We ran r²SCAN on YSi2TaO8 (space group I-4m2) and found that its cell volume per atom is 11.0 A^3/atom.

We ran GGA-PBEsol on Sn₂O₃ (ditin trioxide) (space group P2₁/c) (-0.75% biaxial strain in the (001) plane) and found that its cell volume per atom is 13.8 A^3/atom.

When Zn₃Si (space group P6₃/mmc) is calculated with MACE-MPA-0 (machine-learned potential), the cell volume per atom is 15.5 A^3/atom.

When ordered Zr₀.₅Ti₀.₅Ta₂Mo₃ (space group C2/m) is calculated with GGA-PBEsol, the cell volume per atom is 16.4 A^3/atom.

We ran HSE on InScAu₂Si₂ (space group P6̄m2) and found that its cell volume per atom is 18.2 A^3/atom.

When Sn₂TiSe₄Te₂ (space group C2/m) is calculated with HSE06+D3(BJ) (remark: doubtful: it relaxed to a cell whose proportions differ from the given one's by over 8%), the cell volume per atom is 24.9 A^3/atom.

When ordered Cd₀.₅Zn₀.₅S₀.₇₅Se₀.₂₅ (space group Pmm2) is calculated with PET-OMat-S (machine-learned potential), the cell volume per atom is 23.9 A^3/atom.

When ordered In₀.₅Al₀.₅As₀.₅Sb₀.₅ (space group Pmm2) (+2.4% uniaxial strain along [010]) is calculated with HISS+SOC, the cell volume per atom is 28.4 A^3/atom.

When Ag₂CdSe₄ (space group I4₁/a) (at 2 GPa) is calculated with DFT-LDA (remark: doubtful: the cell's symmetry or starting geometry may have kept it from a lower structure), the cell volume per atom is 21.0 A^3/atom.

When CsMg4Sb3 (space group P4/mmm) (at 2 GPa) is calculated with GGA-PBEsol, the cell volume per atom is 29.1 A^3/atom.

When IrRu₂ (space group Immm) is calculated with HSE, the cell volume per atom is 13.5 A^3/atom.

When full-Heusler Ba₂AuSb is calculated with r²SCAN, the cell volume per atom is 35.3 A^3/atom.

When SnSe (space group Cmc21) is calculated with rev-vdW-DF2, the cell volume per atom is 27.2 A^3/atom. As measured, SnSe (Fm-3m) has a volume of 27.27 Å³/atom (diffraction).

We ran GGA-PBEsol on NaCaLaBr₆ (space group P3) and found that its cell volume per atom is 27.1 A^3/atom.

When NbRhIr2 (space group P4/mmm) is calculated with SevenNet-l3i5 (machine-learned potential), the cell volume per atom is 15.1 A^3/atom.

When SnTiS2Se2 (space group P3m1) is calculated with r²SCAN+rVV10, the cell volume per atom is 23.0 A^3/atom.

We ran HSE on Hf₄CN₃ (space group Pmmm) and found that its cell volume per atom is 11.8 A^3/atom.

We ran PET-OMat-S (machine-learned potential) on LaScO₂Te (space group I4mm) and found that its cell volume per atom is 19.4 A^3/atom.

When Pd₄Mg₃In₅ (space group P4̄3m) is calculated with r²SCAN+rVV10, the cell volume per atom is 21.0 A^3/atom.

We ran r²SCAN on Na₂HfF₆ (sodium hexafluorohafnate(IV)) (space group P3̄1m) and found that its cell volume per atom is 13.7 A^3/atom.

When ordered Mg₀.₂₅Cd₀.₅Hg₀.₂₅Se (space group I4̄2m) (+1.2% biaxial strain in the (001) plane) is calculated with HSE, the cell volume per atom is 28.6 A^3/atom.

We ran GGA-PBEsol on Mo₂Ru₄CuAl (space group R3̄m) and found that its cell volume per atom is 13.7 A^3/atom.

We ran MACE-MPA-0 (machine-learned potential) on NiSnTe2 (space group R-3m) and found that its cell volume per atom is 24.3 A^3/atom.

We ran LDA+U on B2 LuZn (space group Pm-3m) and found that its cell volume per atom is 19.4 A^3/atom. Experimentally, it has a volume of 21.27 Å³/atom (diffraction).

When ordered Zr₀.₅Ti₀.₅Se₂ (space group C2/m) is calculated with rVV10, the cell volume per atom is 24.3 A^3/atom. In experiments on Zr0.5Ti0.5Se2 (P2/m), the volume is 23.13 Å³/atom (diffraction).

We ran r²SCAN on BaZn₃Si (space group R3m) and found that its cell volume per atom is 23.0 A^3/atom.

When Hf₂N₂S (space group P3̄m1) (+1.5% uniaxial strain along [0001]) is calculated with N12, the cell volume per atom is 13.7 A^3/atom.

When VNiIrPt (space group Pmmm) is calculated with r²SCAN (remark: doubtful), the cell volume per atom is 13.3 A^3/atom.

When Sr2PdSn3 (space group Cm) is calculated with r²SCAN, the cell volume per atom is 27.7 A^3/atom.

We ran PET-OMAD-S (machine-learned potential) on AlO (aluminium(II) oxide) (space group I4/mmm) and found that its cell volume per atom is 12.8 A^3/atom.

We ran PET-MAD-S 1.6 (machine-learned potential) on TiTaWPt (space group F-43m) and found that its cell volume per atom is 16.0 A^3/atom.

When TiZn₂Si (space group P4/mmm) (+1% biaxial strain in the (001) plane) is calculated with HSEsol, the cell volume per atom is 14.0 A^3/atom.